Simulation summary

| Formula | Space group | System | Functional | Computed E_gap [eV] | experimental value |
|---|---|---|---|---|---|
| Mg₂O₆SiTi | R3 | +3% uniaxial strain along [0001] | PBE0 | 5.88 | - |
| AlAsB₂N₂ | Cm | - | revPBE+D3(BJ) | 0.00 | - |
| gray elemental selenium | - | - | rev-vdW-DF2 | 0.53 | band gap 1.74 eV |
| TiTaW2N4 | P3m1 | at 6 GPa | r2SCAN | 0.00 | - |
| BiLi₂PbSb | P4mm | - | LDA (VWN) | 0.00 | - |
| Ga3AlO6 | Cm | -2.4% biaxial strain in the (100) plane, other dimensions held | HSE06@PBE | 4.64 | Al0.5Ga1.5O3 (alloy, monoclinic beta, C2/m): band gap 5.15 eV (film, XPS energy loss onset) |
| rock salt strontium monoselenide | Fm3̄m | +3% biaxial strain in the (001) plane, other dimensions held | GW (G₀W₀@PBE) | 3.57 | unstrained SrSe (NaCl structure, Fm-3m): band gap 3.81 eV (2 K, indirect, X-Gamma) |
| Al₇As₆Ga₂P₃ | Cm | -3% uniaxial strain along [100] | PBE+D3(BJ) | 1.08 | - |
| Li₂NbO₆Os | R3 | -0.8% biaxial strain in the (0001) plane | PBE | 0.00 | - |
| AsPSnZn | Pmm2 | - | rev-vdW-DF2 | 0.00 | - |
| BaO₉Sr₂Zr₃ | P3̄m1 | - | HSE06 | 4.83 | - |
| ordered Hf₀.₂₅Zr₀.₇₅O₂ | I4̄2m | - | PBEsol | 4.09 | - |